crystal; symmetry; case; functional; computed smallest direct gap [eV]; observed
Zn2MgO3; Imm2, no. 44; ε_biax = +2% in the (001) plane; DFT-PBE; 1.418; Zn2MgO3 (alloy, P63mc): band gap = 3.99 eV (film, optical transmission)
ordered Sn0.1Si0.4Ge0.5; I-4, no. 82; +1% strain along [001], no Poisson relaxation; HSE06@PBE; 1.696; -